Computed values

With r²SCAN, we obtain for CaZrO₃ [R3c] a calculated lowest direct bandgap of 5.07 eV.
Calculations on Pr2Br5 [P21/m] with r²SCAN+rVV10 (remark: 4f levels left out) yield a calculated lowest direct bandgap of 0.74 eV.
Calculations on MgMo2O7 [P21] with r²SCAN yield a calculated lowest direct bandgap of 4.07 eV.
With r²SCAN, we obtain for Li₃BS₃ [Pnma] a calculated lowest direct bandgap of 3.50 eV.
Calculations on Li2CeN2 [P-3m1] with r²SCAN yield a calculated lowest direct bandgap of 1.68 eV.
With r²SCAN+rVV10, we obtain for CaBi₄S₇ [Cm] a calculated lowest direct bandgap of 1.37 eV and a calculated SOC-corrected band gap of 0.71 eV.
With r²SCAN, we obtain for GaCrSe₃ [Pnma] a calculated lowest direct bandgap of 1.49 eV.
Calculations on K₂PtTe₂ [Immm] with r²SCAN+rVV10 yield a calculated lowest direct bandgap of 1.57 eV and a calculated SOC-corrected band gap of 0.96 eV.
Calculations on LiTiSi2O6 [C2/c] with r²SCAN+U yield a calculated lowest direct bandgap of 1.85 eV.
With r²SCAN, we obtain for TaO₂ [I4₁/a] a calculated lowest direct bandgap of 0.86 eV and a calculated SOC-corrected band gap of 0.67 eV. Experiment gives TaO2 (P42/mnm) a band gap of 0.3 eV (film, spectroscopic ellipsometry).
With r²SCAN+rVV10, we obtain for Cu₂MgGeTe₄ [I4̄2m] a calculated lowest direct bandgap of 0.42 eV and a calculated SOC-corrected band gap of 0.21 eV.
With r²SCAN, we obtain for RbCr₅S₈ [C2/m] a calculated lowest direct bandgap of 1.21 eV.
With r²SCAN, we obtain for SrNb₂O₆ [Pbam] a calculated lowest direct bandgap of 3.58 eV. Measurements on SrNb2O6 (P21/c) find a band gap of 4.18 eV (powder, UV-vis diffuse reflectance absorption edge).
Calculations on Sc2SnTe4 [C2/m] with r²SCAN+rVV10 yield a calculated lowest direct bandgap of 0.62 eV and a calculated SOC-corrected band gap of 0.00 eV.
Calculations on ThTe₂I₂ [C2/m] with r²SCAN+rVV10 yield a calculated lowest direct bandgap of 1.05 eV and a calculated SOC-corrected band gap of 0.91 eV.
With r²SCAN, we obtain for Sr(OH)₂ [Pnma] a calculated lowest direct bandgap of 4.94 eV.
With r²SCAN, we obtain for YOF [Pbca] a calculated lowest direct bandgap of 5.48 eV. Experiment gives YOF (R-3m) a band gap of 7.2 eV (powder).
Calculations on orthorhombic LiGaS₂ with r²SCAN yield a calculated lowest direct bandgap of 3.66 eV. As measured, LiGaS2 (Pna21) has a band gap of 3.93 eV (300 K, optical absorption).
With r²SCAN, we obtain for CaTa2O6 [C2/m] a calculated lowest direct bandgap of 4.75 eV and a calculated SOC-corrected band gap of 4.74 eV. In experiments on CaTa2O6 (phase not stated), the band gap is 4.0 eV.
With r²SCAN, we obtain for Na₄RuH₆ [R3̄c] a calculated lowest direct bandgap of 2.42 eV.
With r²SCAN+rVV10, we obtain for Ac2NI2Cl [Ibam] a calculated lowest direct bandgap of 3.04 eV and a calculated SOC-corrected band gap of 2.90 eV.
Calculations on Bi₃InS₆ [Cmc2₁] with r²SCAN+rVV10 yield a calculated lowest direct bandgap of 1.85 eV and a calculated SOC-corrected band gap of 1.17 eV.
With r²SCAN, we obtain for GaAlO₃ [Pna2₁] a calculated lowest direct bandgap of 4.17 eV. Measurements on GaAlO3 (alloy, R-3c) find a band gap of 6.45 eV (film, XPS energy-loss onset).
Calculations on RuAsTe [P2₁/c] with r²SCAN yield a calculated lowest direct bandgap of 1.37 eV and a calculated SOC-corrected band gap of 1.04 eV.